Calculated properties

Ge2STe (space group Pm) | GW (G₀W₀@PBE) | computed smallest direct gap: 0.586 eV
SnC (space group #186) | GW (G₀W₀@PBE) | computed smallest direct gap: 1.288 eV
Ga2TeSe (space group P3m1), +1.6% biaxial strain in the (0001) plane, other dimensions held | GW (G₀W₀@PBE) | computed smallest direct gap: 0.664 eV [measured: GaTe0.5Se0.5 (alloy, monoclinic, C2/m): band gap = 1.8 eV (nanostructure, photoluminescence)]
zinc-blende ZnS | DFT-PBE | computed smallest direct gap: 2.012 eV [measured: band gap = 3.6 eV (sphalerite, at Γ)]
Sr2HfSnO6 (space group I4/m) | PBE0@PBE | computed smallest direct gap: 6.338 eV
HfSnS3O (space group Cm), +2.4% uniaxial strain along [010] | HSE06@PBE | computed smallest direct gap: 1.479 eV
YAlO3 (space group R-3c), -3.6% uniaxial strain along [0001], other dimensions held | DFT-PBEsol | computed smallest direct gap: 4.915 eV
TiSiO4 (space group #65) | HSE03 | computed smallest direct gap: 2.311 eV
AlGaIn2N4 (space group #6) | DFT-PBE | computed smallest direct gap: 0.567 eV
AlGaN2 (space group #156) | rSCAN | computed smallest direct gap: 3.401 eV
SiSn (space group #186) | GW (G₀W₀@PBE) | computed smallest direct gap: 0.571 eV
cotunnite (PbCl2), biaxial ε∥ = +4.5%, (001) plane | DFT-PBEsol | computed smallest direct gap: 3.762 eV [measured: PbCl2 (Pnma): band gap = 4.86 eV (probably a direct gap, at an unstated temperature, from optical spectra, on microcrystals embedded in NaCl)]
SiGe2N4 (space group #11), under +4.5% shear between [001] and [010] | HSE06@PBE | computed smallest direct gap: 4.292 eV
Pb2SiSe4 (space group #14), +1.5% equibiaxial strain in (001), other strain components zero | HSE06@PBE | computed smallest direct gap: 2.199 eV
α-Ga4GeO8 | DFT (r2SCAN) | computed smallest direct gap: 2.972 eV
half-Heusler NiHfSi, biaxial ε∥ = +3%, (001) plane | DFT (LDA) | computed smallest direct gap: 0.946 eV
GaInN2 (space group #156), biaxial ε∥ = +1.5%, (11-20) plane | PBE0 | computed smallest direct gap: 1.633 eV [measured: In0.5Ga0.5N (alloy, wurtzite, P63mc): band gap = 1.75 eV (film, 295 K, optical absorption)]
LaYO3 (space group P3m1), +3% biaxial strain in the (0001) plane | TPSS | computed smallest direct gap: 4.387 eV
TiSi4C5 (space group #160), biaxial ε∥ = +2%, (0001) plane | GFN1-xTB (tight binding) | computed smallest direct gap: 0.971 eV
Cu2Ag2TeO6 (space group #12), constrained to the Na2Cu2TeO6 lattice | PBE0 | computed smallest direct gap: 2.923 eV | largest spin moment on one atom: 0.732 μB
GeSnO4 (space group P-6m2) | DFT-PBEsol | computed smallest direct gap: 2.008 eV
GeSi2O6 (space group #5), uniaxial strain ε = -1.6% along [001] | PBE0 | computed smallest direct gap: 7.425 eV
Ti2SrBaO6 (space group #160) | PBE0 | computed smallest direct gap: 4.275 eV [measured: Ti2SrBaO6 (alloy, Pm-3m): smallest direct gap = 3.96 eV (film, optical transmittance)]
cotunnite HfO2, biaxial ε∥ = +1%, (010) plane | HSE06@PBE | computed smallest direct gap: 4.995 eV [measured: unstrained HfO2 (phase not stated): smallest direct gap = 5.9 eV]
zircon-type ThGeO4, uniaxial strain ε = -2% along [100] | DFT (LDA) | computed smallest direct gap: 4.060 eV
YScAl2N4 (space group P2/m), -1% biaxial strain in the (001) plane | DFT (LDA) | computed smallest direct gap: 0.437 eV
Sr2PbSnF8 (space group P4mm) | HSE06@PBE | computed smallest direct gap: 4.262 eV
ZrHfSe4 (space group #11) | DFT-PBE | computed smallest direct gap: 0.742 eV
AlP (space group #186), constrained to the AlAs lattice | hybrid DFT (HSE06) | computed smallest direct gap: 2.936 eV [measured: unstrained AlP (zincblende, F-43m): smallest direct gap = 3.63 eV (at zone centre, extrapolated to 0 K)]
SnPb5S4Se2 (space group #12) | DFT-PBE | computed smallest direct gap: 0.284 eV
TiSiC2 (space group P3m1) | hybrid DFT (HSE06) | computed smallest direct gap: 2.221 eV
β-Ge3N4 (space group P63/m), -1% biaxial strain in the (0001) plane | HSE06@PBE | computed smallest direct gap: 3.355 eV